Calculated properties

Formula  Symmetry  Case  Method  Remark  Result  experiment
FeIr  P6_3/mmc  -  r2SCAN meta-GGA  -  shear modulus 120 GPa; Young's modulus 312 GPa  -
Ru2InSb5  C2/m  -  r2SCAN+rVV10  -  density 7.54 g/cm³; energy above competing phases 253 meV/atom; cohesive energy 3.77 eV/atom; states at Fermi level 0.78 per eV per atom  -
LuFeSi2  Cmcm  (150) surface  r2SCAN meta-GGA  -  surface energy 1.26 J/m²  -
BiOsO4  P-1  -  r2SCAN meta-GGA  -  volume 12.9 Å³ per atom  -
rhombohedral AsI3  R-3  -  r2SCAN meta-GGA  -  magnetic moment 0.00 μB per atom  -
La3Sn  Pm-3n  -  r2SCAN meta-GGA  the magnetic order is undecided  magnetic moment 0.29 μB per atom  -
Ni2Pd3  P4/nmm  double counting: fixed, bands: r2scan, kelvin: 600  r2SCAN+DMFT at 600 K with a fixed double counting, paramagnetic  -  paramagnet's gap by DMFT 0.0 eV; paramagnet's largest lasting local moment along one axis by DMFT 0.41 μB; largest instantaneous local moment along one axis by DMFT 1.05 μB  -
W4Ge3  P2_1/m  -  r2SCAN meta-GGA  -  volume 18.8 Å³ per atom  -
tetragonal spinel MnV2O4  I4_1/a  -  r2SCAN+U  -  volume 11.1 Å³ per atom  MnV2O4 (Fd-3m): volume = 11.04 Å³/atom (diffraction)
MnFe3Al8  P4_2/mnm  -  r2SCAN meta-GGA  -  formation energy -0.23 eV per atom  -
Cr2GeTe3  P2_1/m  -  r2SCAN+rVV10  -  volume 24.8 Å³ per atom  -
Mg4Co8Si16O39(OCN)F9  P1  -  r2SCAN+U+rVV10  -  formation energy -2.73 eV per atom  -
Y3B2  Pmma  -  r2SCAN meta-GGA  the magnetic order is undecided  largest atomic moment 0.45 μB; magnetisation 0.15 T; size of the spin polarisation at Fermi level 2 %; lead of parallel spins over the best other order 0.0 meV per magnetic atom  -
HoTi3Sn  I4/mmm  -  r2SCAN meta-GGA  4f moments left out  magnetic moment 0.00 μB per atom  -
Zr3Co2Pd2In2Sb  I-4m2  double counting: fixed, bands: r2scan, kelvin: 600  r2SCAN+DMFT at 600 K with a fixed double counting  -  magnetic ions' share of the states at the poorer edge of the gap by DMFT, taken as 0 if there is no gap or a wide band sets it 0.00 %  -
Be4P2Te  I-4m2  -  r2SCAN+rVV10  -  shear modulus 64 GPa; Young's modulus 153 GPa  -
HfMo2Mn  R-3m  -  r2SCAN meta-GGA  -  magnetic moment 0.00 μB per atom  -
Hf4MnCo3  Im-3m  -  r2SCAN+rVV10  -  formation energy -0.31 eV per atom  -
magnesium diphosphate  P4_2/ncm  -  r2SCAN+rVV10  -  magnetic moment 0.00 μB per atom  -
Ni3O4  Cmmm  -  r2SCAN+U  -  density 5.75 g/cm³; energy above competing phases 10 meV/atom  -
AlRuO4  P-42_1m  -  HSE06 hybrid DFT  -  theoretical least direct gap 1.54 eV  -
TiTl2  R-3m  double counting: fixed, bands: r2scan, kelvin: 600  r2SCAN+DMFT at 600 K with a fixed double counting  -  magnetic ions' share of the states at the poorer edge of the gap by DMFT, taken as 0 if there is no gap or a wide band sets it 0.00 %  -
Ba2Sr3Si7  P-62m  -  r2SCAN meta-GGA  -  magnetic moment 0.00 μB per atom  -
Co4AgZn5  C222_1  -  GGA-PBEsol  -  formation energy -0.04 eV per atom  -
Ta4CrSi3  I4/mcm  -  r2SCAN meta-GGA  -  magnetic moment 0.00 μB per atom  -
antiperovskite MgCo3C  Pm-3m  -  r2SCAN meta-GGA  -  largest atomic moment 1.23 μB; magnetisation 0.00 T; size of the spin polarisation at Fermi level 0.00 %; lead of parallel spins over the best other order -52 meV per magnetic atom  -
BaFe2TeO6  Cmc2_1  -  r2SCAN meta-GGA  -  largest atomic moment 3.62 μB; magnetisation 0.00 T; lead of parallel spins over the best other order -257 meV per magnetic atom  -
KVTe2  Cmcm  -  r2SCAN meta-GGA  -  formation energy -0.83 eV per atom  -
SnSbTe  P-3m1  -  r2SCAN+rVV10  -  shear modulus 20 GPa; Young's modulus 48 GPa  -
AlGe3N5  P21  -  HSE06 hybrid DFT  -  volume 12.2 Å³ per atom  -
IrO(OH)  Pnma  -  r2SCAN+rVV10  -  formation energy -0.80 eV per atom  -
TiVN2  Fd-3m  (100) face  r2SCAN meta-GGA  -  work function 3.02 eV  -